{"formula": "Cs-Pb-Bi compound Cs3Pb3Bi", "sg": "#161", "xc": "DFT (r2SCAN)", "energy of formation [eV/atom]": -0.39}
{"formula": "lanthanum cobalt rhenium oxide La2CoReO6", "sg": "#14", "xc": "DFT (r2SCAN)", "energy of formation [eV/atom]": -2.61}
{"formula": "B2 C2 N1", "sg": "#141", "xc": "DFT (r2SCAN)", "energy of formation [eV/atom]": -0.39}
{"formula": "Ce3Co11B4", "sg": "P6/mmm", "xc": "DFT (PBE)", "energy of formation [eV/atom]": -0.38}
{"formula": "Ni-Mo-Ga compound Ni2MoGa", "sg": "#139", "xc": "DFT (PBE)", "energy of formation [eV/atom]": -0.07}
{"formula": "Ag1 In5 Po8", "sg": "#111", "xc": "r²SCAN+rVV10", "energy of formation [eV/atom]": -0.23}
{"formula": "Al2 As4 Cs2 Si1", "sg": "#72", "xc": "r²SCAN+rVV10", "energy of formation [eV/atom]": -0.64}
{"formula": "potassium copper sulfide K3Cu6S7", "sg": "#115", "xc": "DFT (r2SCAN)", "energy of formation [eV/atom]": -0.61}
{"formula": "thallium technetium oxide Tl3TcO5", "sg": "#51", "xc": "DFT (r2SCAN)", "energy of formation [eV/atom]": -1.17}
{"formula": "lanthanum platinum iodide La2PtI2", "sg": "#164", "xc": "vdW-DF-cx", "energy of formation [eV/atom]": -1.32}
{"formula": "Ca2InN", "sg": "Cmcm", "xc": "DFT (r2SCAN)", "energy of formation [eV/atom]": -0.84}
{"formula": "lanthanum carbide LaC4", "sg": "#12", "xc": "DFT (r2SCAN)", "energy of formation [eV/atom]": -0.22}
{"formula": "Mn-Fe-Ru compound MnFeRu6", "sg": "#63", "xc": "DFT (PBEsol)", "energy of formation [eV/atom]": 0.07}
{"formula": "RbLuCdF6", "sg": "P-3", "xc": "DFT (PBEsol)", "energy of formation [eV/atom]": -3.13}
{"formula": "strontium tin arsenide SrSn2As2", "sg": "#166", "xc": "r²SCAN+rVV10", "energy of formation [eV/atom]": -0.60}
{"formula": "KNaLaNbO5", "sg": "P4/nmm", "xc": "DFT (r2SCAN)", "energy of formation [eV/atom]": -2.93}
{"formula": "YbOCl", "sg": "P4/nmm", "xc": "r²SCAN+rVV10", "energy of formation [eV/atom]": -3.11, "expt.": "YbOCl (R-3m): formation enthalpy = -954.6 kJ/mol (powder, 298 K, oxide melt drop solution calorimetry)"}
{"formula": "lanthanum cerium arsenide La2CeAs3", "sg": "#164", "xc": "hybrid DFT (HSE06)", "energy of formation [eV/atom]": -1.80}
{"formula": "potassium bismuth platinum oxide KBiPt2O6", "sg": "#12", "xc": "DFT (r2SCAN)", "energy of formation [eV/atom]": -0.88}
{"formula": "CsCl-type NdTl", "xc": "DFT (r2SCAN)", "energy of formation [eV/atom]": -0.51}
{"formula": "copper indium telluride CuIn5Te8", "sg": "#5", "xc": "r²SCAN+rVV10", "energy of formation [eV/atom]": -0.40}
{"formula": "VCl3", "sg": "C2/c", "xc": "r²SCAN+U", "energy of formation [eV/atom]": -1.46, "expt.": "VCl3 (R-3): formation enthalpy = -580.7 kJ/mol (298 K)"}
{"formula": "V-Bi compound V15Bi", "sg": "#221", "xc": "DFT (PBEsol)", "energy of formation [eV/atom]": 0.05}
{"formula": "BiAs2Te3I3", "sg": "P31m", "xc": "r²SCAN+rVV10", "energy of formation [eV/atom]": -0.22}